DFT results

crystal	space group	system	method	remark	result	experiment
C12H8O2S	C2/c	at 0.5 GPa	GAM	-	calculated band gap 2.9 eV	-
Ta3Mn8Zn	P3m1	-	PBEsol	-	formation energy -0.2 eV per atom	-
orthorhombic Ga2Mn3Ni3	Pmmm	-	r²SCAN	not the ground state; doubtful	bulk modulus 142 GPa	-
hexagonal W2N3	P63/mmc	1.5 GPa	r2SCAN+D3(BJ)-ATM+SOC	-	calculated band gap 0.0 eV	-
ZrAs2O6F2	P-3m1	-	G0W0+BSE	-	binding energy of the lowest direct exciton 1.319 eV; energy of the lowest bright exciton 6.568 eV; refractive index at 589 nm with excitons 1.696	-
cubic MgTe	F-43m	biaxially strained by +1% in the (110) plane, cell otherwise fixed	HSE06@PBE	-	calculated smallest direct gap 3.108 eV	unstrained MgTe (zincblende, F-43m): band gap 3.4 eV (direct, low temperature)
monoclinic Ga2In3As2Sb3	Cm	-	HSE06	-	calculated band gap 0.2 eV	-
orthorhombic MoNb2TiS8	Imm2	-	r2SCAN+D3(BJ)	-	density 4.276 g/cm³; mean distance to the nearest neighbour 2.436 Å; lattice constant a 3.275 Å; lattice constant b 24.24 Å; lattice constant c 5.734 Å; mean distance from the Ti site to its 6 nearest neighbours 2.438 Å	-
SrSbO3	C2/m	-	LDA	-	volume 14 Å³ per atom	-
tetragonal Pt6TiY	P4/mmm	-	r²SCAN	-	volume 16 Å³ per atom	-
hexagonal Al3Pd2Hf3	P-62m	uniaxially strained by -3% along [1-100], zero transverse strain	r2SCAN+rVV10	-	density of states within about 0.2 eV of the Fermi level 0.510 states/eV per atom	-
monoclinic AlLa4SbSe2	P2/m	-	PBEsol	-	mean distance from the Al site to its 6 nearest neighbours 3.151 Å	-
RbKP6	P4/nbm	-	PBEsol	doubtful	hole mass (harmonic mean over directions) 0.439 m_e	-
Mo5Ag3	C2/m	-	EAM (force field)	-	shear modulus (Hill average) 71.57 GPa; Young's modulus (Hill average) 190.3 GPa; Poisson's ratio (Hill average) 0.329; longitudinal speed of sound in a polycrystal 5.312 km/s; transverse speed of sound in a polycrystal 2.679 km/s; elastic Debye temperature 349.7 K	-
tetragonal AlGd3O	P-4m2	3 GPa	HSE12s	-	calculated band gap 0.0 eV	-
rhombohedral Hf2ZnSnO6	R3	-	r2SCAN+rVV10	-	formation energy -2.8 eV per atom	-
Hf4WN4	I4/m	-	r²SCAN	-	volume 12 Å³ per atom	-
monoclinic TiCaCl5	C2/c	-	PBEsol	-	net magnetic moment 0.1 μB per atom	-
Al5GaP5As	Pmm2	-	PBEsol	-	calculated smallest direct gap 1.368 eV	-
C18H8N4O2	C2/m	-	r2SCAN+D3(BJ)	doubtful	hole mass (harmonic mean over directions) 1.923 m_e	-
monoclinic Sr4Ba2N3H3	C2/m	+1% equibiaxial strain in (010)	r2SCAN+rVV10	-	mean electron effective mass 0.58 electron masses	-
Mg3PdGa3Sn2	P-62m	-	PET-MAD-S 1.6 (machine-learned potential)	-	volume 20 Å³ per atom	-
orthorhombic IrMg2Ca	Cmcm	-0.5% equibiaxial strain in (001)	PBEsol	-	volume 21 Å³ per atom	-
orthorhombic HfPSe	Immm	-	vdW-DF2	-	density of states within about 0.2 eV of the Fermi level 0.161 states/eV per atom	-
triclinic C6H11NO5	P1	+1% [010] uniaxial strain	r2SCAN+D3(BJ)	-	lattice constant a 5.377 Å; lattice constant b 5.847 Å; lattice constant c 6.496 Å; density 1.608 g/cm³; mean distance to the nearest neighbour 1.078 Å; shortest distance from N to its first shell of neighbours 1.035 Å	-
trigonal NbTaTiN3	P3m1	-	PET-OMat-S (machine-learned potential)	-	formation energy -1.2 eV per atom	-
HfGeO4	I41/a	-	r²SCAN	-	volume 10 Å³ per atom	volume 10.34 Å³/atom (diffraction)
monoclinic Au2Li2SeS	C2/m	+1% equibiaxial strain in (010)	r²SCAN	-	volume 24 Å³ per atom	-
orthorhombic ZnCu2SiTe4	Ama2	-	LAK	doubtful: it includes the strain energy of another functional's geometry	energy relative to the I-42m order 3.319 meV/atom	-
Ba2ZnO3	P-3m1	-	r²SCAN	-	formation energy -2.1 eV per atom	-
orthorhombic GaCoMgO4	Imma	-	PBEsol	-	volume 10 Å³ per atom	-
VW4S6Se4	P3m1	-	optB88-vdW	-	density of states within about 0.4 eV of the Fermi level 0.512 states/eV per atom; spin polarisation near the Fermi level 2.62 %; largest spin moment on one atom 0.641 μB	-